{"compound": "PtSe", "space_group": "R3m", "method": "GGA-PBEsol", "remark": "doubtful", "average DOS within approximately ±0.2 eV of the Fermi level [states/eV per atom]": 0.460}
{"compound": "moncheite (PtTe2)", "system": "-0.8% biaxial strain in the (0001) plane", "method": "r²SCAN", "average DOS within approximately ±0.2 eV of the Fermi level [states/eV per atom]": 0.367, "⟨v_F⟩ [10⁵ m/s]": 5.021, "strain energy [meV per atom]": 1.521, "mean biaxial stress (tension positive) [GPa]": -1.201}
{"compound": "LaPt4Al3", "space_group": "R-3m", "method": "HSE06", "average DOS within approximately ±0.2 eV of the Fermi level [states/eV per atom]": 0.238, "G_H [GPa]": 62.94, "aggregate Young's modulus Y (VRH) [GPa]": 164.2, "c11 [GPa]": 249.9, "c12 [GPa]": 118.1, "c13 [GPa]": 90.72}
{"compound": "CuSiP2", "space_group": "I-42d, tetragonal", "method": "GGA-PBEsol", "average DOS within approximately ±0.2 eV of the Fermi level [states/eV per atom]": 0.529}
{"compound": "VCrIr3Mn3", "space_group": "P-6m2, hexagonal", "system": "+1% uniaxial strain along [11-20]", "method": "GGA-PBEsol", "average DOS within approximately ±0.2 eV of the Fermi level [states/eV per atom]": 1.312, "strain energy [meV per atom]": 1.645, "σ_uniaxial (tensile > 0) [GPa]": 4.091}
{"compound": "WGe2", "space_group": "Fddd, orthorhombic", "method": "MS2", "average DOS within approximately ±0.2 eV of the Fermi level [states/eV per atom]": 0.453}
{"compound": "Zr4AgGa", "space_group": "I422, tetragonal", "system": "-2.4% uniaxial strain along [100], other dimensions held", "method": "r2SCAN+SOC", "average DOS within approximately ±0.2 eV of the Fermi level [states/eV per atom]": 1.011}
{"compound": "Sn2SSeTe2", "space_group": "P3m1, trigonal", "system": "-1% biaxial strain in the (0001) plane", "method": "LDA (VWN)", "average DOS within approximately ±0.2 eV of the Fermi level [states/eV per atom]": 0.339}
{"compound": "NbHf2SiC4", "space_group": "P3m1, trigonal", "method": "TM", "average DOS within approximately ±0.2 eV of the Fermi level [states/eV per atom]": 0.428}
{"compound": "TiCuAl6", "space_group": "Cmmm, orthorhombic", "method": "r²SCAN", "average DOS within approximately ±0.2 eV of the Fermi level [states/eV per atom]": 0.651}
{"compound": "AuSn2", "space_group": "Pnnm, orthorhombic", "system": "+3% biaxial strain in the (010) plane", "method": "TPSS", "average DOS within approximately ±0.2 eV of the Fermi level [states/eV per atom]": 0.463}
{"compound": "RuIrGe2", "space_group": "P4/mmm, tetragonal", "system": "on the lattice of RuNiGe2", "method": "r2SCAN-L", "average DOS within approximately ±0.2 eV of the Fermi level [states/eV per atom]": 0.619, "⟨v_F⟩ [10⁵ m/s]": 4.008}
{"compound": "W5Mo3", "space_group": "P4/mmm, tetragonal", "method": "r²SCAN", "average DOS within approximately ±0.2 eV of the Fermi level [states/eV per atom]": 0.450}
{"compound": "Cu2In", "space_group": "C2/c, monoclinic", "method": "MS-B86bl", "average DOS within approximately ±0.2 eV of the Fermi level [states/eV per atom]": 0.279}
{"compound": "GeSi5C2", "space_group": "P3m1, trigonal", "method": "TM", "average DOS within approximately ±0.2 eV of the Fermi level [states/eV per atom]": 0.279}
{"compound": "alpha-Pt2Si", "method": "r²SCAN", "average DOS within approximately ±0.2 eV of the Fermi level [states/eV per atom]": 0.236, "⟨v_F⟩ [10⁵ m/s]": 11.12, "isotropically averaged Drude plasma energy [eV]": 7.427, "ω_p (basal plane) [eV]": 6.201, "intraband plasma energy for polarisation parallel to the c axis [eV]": 9.411, "(ρλ)_avg over directions [10⁻¹⁶ Ω m²]": 10.81}
{"compound": "AgAuS2", "space_group": "C2/m", "method": "r2SCAN-L", "average DOS within approximately ±0.2 eV of the Fermi level [states/eV per atom]": 0.107}
{"compound": "Y2SiSe", "space_group": "P4/mmm", "method": "GGA-PBEsol", "average DOS within approximately ±0.2 eV of the Fermi level [states/eV per atom]": 0.216, "⟨v_F⟩ [10⁵ m/s]": 5.555, "G_H [GPa]": 46.41, "aggregate Young's modulus Y (VRH) [GPa]": 116.5, "c11 [GPa]": 129.0, "c12 [GPa]": 84.44}
{"compound": "Hf2Ti3Ir", "space_group": "R-3m, rhombohedral", "method": "HISS", "average DOS within approximately ±0.2 eV of the Fermi level [states/eV per atom]": 0.844}
{"compound": "WC-type NbN", "system": "at 7.5 GPa", "expt.": "NbN (hexagonal epsilon, P63/mmc) at ambient pressure: shear modulus = 201 GPa (ceramic, 300 K, ultrasonic measurements), Young's modulus = 510 GPa (ceramic, 300 K, ultrasonic measurements)", "method": "r²SCAN", "average DOS within approximately ±0.2 eV of the Fermi level [states/eV per atom]": 0.091, "G_H [GPa]": 239.9, "aggregate Young's modulus Y (VRH) [GPa]": 589.9, "c11 [GPa]": 645.2, "c12 [GPa]": 241.5, "c13 [GPa]": 162.2}
{"compound": "CoAuIn3", "space_group": "P3m1", "system": "at 9 GPa", "method": "MS2", "average DOS within approximately ±0.2 eV of the Fermi level [states/eV per atom]": 0.300}
{"compound": "Ca3PtAl3Sn2", "space_group": "P-62m", "method": "TM", "remark": "doubtful: the average over energy may be far from the value at the Fermi level itself, and can even change the other way", "average DOS within approximately ±0.2 eV of the Fermi level [states/eV per atom]": 0.373}
{"compound": "LaNiAl4Ge2", "space_group": "R-3m, rhombohedral", "system": "-2% biaxial strain in the (0001) plane", "method": "HISS+SOC", "average DOS within approximately ±0.2 eV of the Fermi level [states/eV per atom]": 0.155, "strain energy [meV per atom]": 11.19, "mean biaxial stress (tension positive) [GPa]": -4.702}
{"compound": "AlB2-type VB2", "space_group": "P6/mmm, hexagonal", "system": "+1.5% uniaxial strain along [0001]", "method": "HSE06", "average DOS within approximately ±0.2 eV of the Fermi level [states/eV per atom]": 0.306, "⟨v_F⟩ [10⁵ m/s]": 6.123, "strain energy [meV per atom]": 2.870, "σ_uniaxial (tensile > 0) [GPa]": 7.894}